Computed values

1. HfPt$_{2}$S$_{3}$Se$_{3}$ (P3m1, no. 156), neutral S on the Pt site (S$_\text{Pt}$) (next to 6 S), 36-atom simulation cell, with respect to the elemental phases: rev-vdW-DF2 (remark: doubtful: it includes the strain energy of another functional's geometry) energy of formation 2.34 eV
2. SrIrIn2, (001) film, about 8 Å thick, with Ga for the outermost In: HSEsol computed VBM–CBM gap 0.00 eV
3. La$_{2}$GeI$_{2}$ (R$\bar{3}$m, no. 166): rev-vdW-DF2 a 4.455 Å, length of lattice vector c 32.37 Å; vs experiment: a = 4.465, c = 32.591 Å (diffraction)
4. FeIn2Se4 (I-42m), Ag substituting for Fe, 1 in 5: r²SCAN energy of substitution 0.49 eV
5. SmCoGe, (100) film, about 11 Å thick: PBEsol a 4.316 Å, b lattice parameter 6.556 Å, average nearest-neighbor distance 2.471 Å, thickness between the outermost atoms 10.04 Å
6. CaCo2B2N (I4/mmm): PBEsol volume 10.1 Å³/atom
7. Bi$_{4}$As$_{3}$ (R$\bar{3}$m, no. 166), Sb incorporated on the Bi sublattice (Sb$_\text{Bi}$) (3-fold site), 1 out of 16: PBEsol (remark: doubtful: it relaxed to a cell whose proportions differ from the given one's by over 8%) energy of substitution 0.05 eV
8. MgPd$_{2}$As (Cmcm, no. 63): r²SCAN volume 16.4 Å³/atom
9. BaLaCuSe$_{3}$ (Pnma, no. 62): r²SCAN a 11.28 Å, b lattice parameter 4.297 Å, length of lattice vector c 13.94 Å
10. AgCu$_{2}$O$_{4}$ (C2/c, no. 15), Cd incorporated on the Cu sublattice (Cd$_\text{Cu}$), 1 out of 8: PBEsol energy of substitution 0.33 eV
11. Hf$_{2}$CoNiSi$_{4}$ (Pm, no. 6): optB86b-vdW density of electronic states g(E) within roughly 0.4 eV on either side of the Fermi level 0.350 states/eV per atom
12. LaPd (P2$_{1}$/m, no. 11): TM volume 25.0 Å³/atom